First-principles data

Crystal; Space group; Case; Functional; Remark; Result; measured
CdNiSi₂O₆; #15; -; DFT-PBE; -; "crystal density 4.680 g/cm^3; average nearest-neighbour interatomic distance 1.739 angstrom; lattice parameter a 9.948 angstrom; lattice parameter b 9.068 angstrom; cell parameter along the c axis 5.381 angstrom; lattice angle β of the conventional cell 109.1 degrees"; -
Li2ClBr; P3m1; +2% biaxial strain in the (0001) plane, other dimensions held; DFT-PBEsol; -; calculated Eg 4.98 eV; -
Ga2NP; P3m1; -1.5% biaxial strain in the (0001) plane; PET-OMat-S (machine-learned potential); -; volume 15.8 Å3/atom; -
PbSi₂S; #8; -; DFT-PBE; -; calculated Eg 0.00 eV; -
Ir2Al9; P21/c; -; DFT-PBE; -; "lattice parameter a 6.398 angstrom; lattice parameter b 6.472 angstrom; cell parameter along the c axis 8.765 angstrom; crystal density 5.762 g/cm^3; average nearest-neighbour interatomic distance 2.539 angstrom; lattice angle β of the conventional cell 95.02 degrees"; a = 6.378 Å (X-ray diffraction, on the paper's own axes)
PbSrTi₂O₆; #38; -; DFT-HSE06; -; calculated Eg^dir 3.750 eV; -
CeB3C3; R3m; +3% biaxial strain in the (0001) plane; DFT-PBEsol; -; volume 9.7 Å3/atom; -
TiSi₄C₅; #160; -2.4% biaxial strain in the (11-20) plane; DFT-PBE; -; volume 10.6 Å3/atom; -
rhombohedral BiAlO₃; -; at 3 GPa; DFT-PBE; -; "lattice parameter a 5.388 angstrom; cell parameter along the c axis 13.32 angstrom; crystal density 8.448 g/cm^3; average nearest-neighbour interatomic distance 1.982 angstrom; ⟨d⟩ from the Al site to its 6 NNs 1.932 angstrom"; "BiAlO3 (R3c) at ambient pressure: a = 5.375, c = 13.391 Å (powder); BiAlO3 (perovskite, R3c) at ambient pressure: density 8.201 g/cm³ (from unit-cell volume)"
Ni2TeCS2; P21; -; PET-OMat-S (machine-learned potential); -; K0 76 GPa; -
MgZnHf₂O₆; #146; -0.8% biaxial strain in the (0001) plane; DFT-r2SCAN; -; calculated Eg 5.26 eV; -
CuGaSeTe; #156; -; DFT-PBEsol; -; "crystal density 5.850 g/cm^3; average nearest-neighbour interatomic distance 2.430 angstrom; lattice parameter a 4.075 angstrom; cell parameter along the c axis 6.709 angstrom; ⟨d⟩ from the Cu site to its 4 NNs 2.453 angstrom"; -
MgZnO₂; #166; -; DFT-PBE; -; electron band mass 0.27 m_0; -
Pb₂P₂O₇; #14; +3% biaxial strain in the (001) plane; DFT-PBE; -; volume 17.9 Å3/atom; unstrained Pb2P2O7 (P-1): volume 13.86 Å³/atom (diffraction)
β-Cu₂HgI₄; -; +1.2% biaxial strain in the (100) plane; DFT-r2SCAN; -; "hole effective mass mh* harmonically averaged over directions 0.527 m_0; energy relative to the unstrained structure 0.549 meV/atom; avg. in-plane stress (+ = tension) 0.254 GPa"; -
TaHfC₂; #123; -; DFT (LDA); -; "average DOS within approximately ±0.2 eV of the Fermi level 0.267 states/eV per atom; average vF 7.867 10⁵ m/s"; -
Ag₃Bi₂SbTe₆; #164; -; SevenNet-l3i5 (machine-learned potential); -; formation energy -0.14 eV per atom; -
MnTe; #166; -; PET-OMat-S (machine-learned potential); -; highest zone-center phonon frequency of the computed cell 184.5 1/cm; -
RuIrSi₄; #166; -; DFT-PBEsol; -; average DOS within approximately ±0.2 eV of the Fermi level 0.544 states/eV per atom; -
K₃RbSeTe₄; #44; -; DFT-PBE; -; maximum first-shell Rb–neighbour separation r_max 3.764 angstrom; -
B₂NP; #187; -; GFN1-xTB (tight binding); doubtful: it relaxed to a cell whose proportions differ from the given one's by over 8%; "GH 18.13 GPa; Hill Young's modulus EH 51.49 GPa; elastic modulus C11 402.7 GPa; elastic modulus C12 392.1 GPa; elastic modulus C13 12.01 GPa; elastic modulus C33 30.65 GPa"; -
α-Al₂O₃; -; at 2 GPa; DFT-PBEsol; -; volume 8.5 Å3/atom; Al2O3 (R-3c) at ambient pressure: volume 8.50 Å³/atom (diffraction)
HfMoN₂; #187; +1.5% biaxial strain in the (11-20) plane; optB88-vdW; -; volume 11.1 Å3/atom; -
TmCoGa₃; #63; -; DFT-PBE; -; volume 17.2 Å3/atom; -